DFT results

1. LiCrS2 (P-3m1): TASK (remark: not the ground state) largest atomic spin magnetic moment 3.005 μ_B [experimental value: ordered moment = 2.26 μB (powder, for Cr, neutron diffraction)]
2. NiV2O6 (Cmmm): DFT (r2SCAN) largest atomic spin magnetic moment 1.508 μ_B
3. CoPtBr6 (C2/m), ferromagnetic (001) sheets with alternating magnetization: r2SCAN+rVV10 largest atomic spin magnetic moment 2.565 μ_B, total energy with respect to the ferromagnetically initialised solution -2.45 meV per Co atom
4. CmS2 (P21/m): hybrid DFT (HSE06) largest atomic spin magnetic moment 6.735 μ_B
5. Hf2TiTaO8 (C2/m): MGGAC largest atomic spin magnetic moment 0.872 μ_B
6. Rb2TlTb3S6 (C2/m): hybrid DFT (HSE06) largest atomic spin magnetic moment 5.987 μ_B
7. Cs2InCrCl6 (Fm-3m), keeping the Cs2InCrBr6 lattice: MVS largest atomic spin magnetic moment 3.058 μ_B
8. KLaFeCl6 (P312), on the lattice of KYFeCl6: DFT (r2SCAN) largest atomic spin magnetic moment 3.604 μ_B
9. EuRuC2 (Cmcm): PBE+U largest atomic spin magnetic moment 6.680 μ_B
10. FeBr2 (C2/m), keeping the MnBr2 lattice: r2SCAN+rVV10 largest atomic spin magnetic moment 3.628 μ_B [experimental value: unstrained FeBr2 (CdI2 type, P-3m1): ordered moment = 4.4 μB (for Fe, extrapolated to 0 K)]
11. Ba2CaRuSe6 (I4/m), +2.4% (001) biaxial strain: hybrid DFT (HSE06) largest atomic spin magnetic moment 0.029 μ_B
12. CuC4N6 (P42/mnm), keeping the MnC4N6 lattice: DD-RSH-CAM largest atomic spin magnetic moment 0.873 μ_B [experimental value: unstrained CuC4N6 (Pnnm): ordered moment = 1.05 μB (powder, for Cu)]
13. LaFe2CoC (P4/mmm): rVV10 (remark: doubtful: the result may owe much to the strain of another method's geometry) largest atomic spin magnetic moment 0.978 μ_B
14. Gd2MoO2 (I4/mmm), -1% [001] uniaxial strain: hybrid DFT (HSE06) largest atomic spin magnetic moment 6.864 μ_B
15. KLaRu2O6 (C2/m): DFT (PBEsol) largest atomic spin magnetic moment 1.249 μ_B
16. Rb3MnCl5 (I4/mcm), on the lattice of Cs3MnCl5: hybrid DFT (HSE06) largest atomic spin magnetic moment 4.484 μ_B